Task: estimate the r2SCAN result for BaAuIn3 [I4mm].
Answer: volume 27.9 Å3/atom

Q: What does PBE give for Ru₅MoH₂ [Cm, no. 8]?
A: The volume is 11.1 Å3/atom.

Task: estimate the PBE result for CrV₁₂ [I4/m, no. 87].
Answer: volume 13.3 Å3/atom

Q: What does r²SCAN+rVV10 give for Ta₃CsS₆ [P-62m, no. 189]?
A: The volume is 25.4 Å3/atom.

Task: estimate the r2SCAN result for Fe₆Li₅P₆ [Cmm2, no. 35].
Answer: volume 14.8 Å3/atom

Task: estimate the r²SCAN+U result for V3Tc2F15 [C2].
Answer: volume 15.2 Å3/atom

Task: estimate the HSEsol result for InYSe₂ [Amm2, no. 38].
Answer: volume 23.3 Å3/atom

Q: What does r²SCAN+U+rVV10 give for TiMnCsBr₆ [P312, no. 149]?
A: The volume is 36.2 Å3/atom.

Q: What does r2SCAN give for Co₇Sc₄Ge₆ [Im-3m, no. 229]?
A: The volume is 14.0 Å3/atom.

Q: What does r²SCAN+D4 give for SiIF₅ [Cm, no. 8]?
A: The volume is 18.8 Å3/atom.

Task: estimate the r2SCAN result for CrFe₂NaS₄ [P3m1, no. 156].
Answer: volume 18.4 Å3/atom

Task: estimate the r²SCAN+U result for Co₂Mg₅O₇ [C2/m, no. 12].
Answer: volume 9.4 Å3/atom

Q: What does r2SCAN give for Sn4Ge2SbAs3 [P3m1]?
A: The volume is 29.5 Å3/atom.

Task: estimate the PBE result for SnHgCa₂ [Fm-3m, no. 225].
Answer: volume 28.5 Å3/atom

Task: estimate the r2SCAN result for In₃Pd₂ [P-3m1, no. 164].
Answer: volume 20.0 Å3/atom

Q: What does r²SCAN+rVV10 give for GaNi₂BaGe [Pnma, no. 62]?
A: The volume is 20.3 Å3/atom.

Task: estimate the r²SCAN+D3 result for CaF2·3H2O [P1].
Answer: volume 9.2 Å3/atom

Q: What does r²SCAN+rVV10 give for Au₆Cs₄S₅ [P31m, no. 157]?
A: The volume is 31.5 Å3/atom.
In the lab, it shows a volume of 32.04 Å³/atom (diffraction).

Task: estimate the r2SCAN result for Cs3LiVS5 [P-1].
Answer: volume 33.6 Å3/atom

Q: What does PBE give for OsVSi [P6₃/mmc, no. 194]?
A: The volume is 13.4 Å3/atom.

Q: What does r2SCAN give for FeBe5 [F-43m] (no spin)?
A: The volume is 8.1 Å3/atom.

Q: What does r2SCAN give for Sr2MnNbO6 [I4/mmm]?
A: The volume is 12.6 Å3/atom.

Q: What does PBE give for silver(I,III) oxide [I4₁/a, no. 88]?
A: The volume is 14.2 Å3/atom.
Experiment gives it a volume of 13.31 Å³/atom (diffraction).

Q: What does r2SCAN give for MnSmC₂ [Amm2, no. 38]?
A: The volume is 13.4 Å3/atom.

Q: What does HSE06 give for InAl3Te6 [P1]?
A: The volume is 33.7 Å3/atom.

Task: estimate the r2SCAN result for Li5Sn [Cmcm].
Answer: volume 17.9 Å3/atom

Q: What does r2SCAN give for CuPdScY [P4/nmm, no. 129]?
A: The volume is 19.3 Å3/atom.

Task: estimate the PBE result for Mn₇B₈ [Cm, no. 8].
Answer: volume 8.5 Å3/atom

Task: estimate the r2SCAN result for HoGaAl [P-6m2].
Answer: volume 20.1 Å3/atom

Task: estimate the r²SCAN+U result for VMnF₄ [P2₁/c, no. 14].
Answer: volume 12.9 Å3/atom

Task: estimate the HSE06 result for Li₂PO₂N [Cmc2₁, no. 36].
Answer: volume 9.5 Å3/atom

Task: estimate the r2SCAN result for NiSr₂SbO₆ [I4/m, no. 87].
Answer: volume 12.3 Å3/atom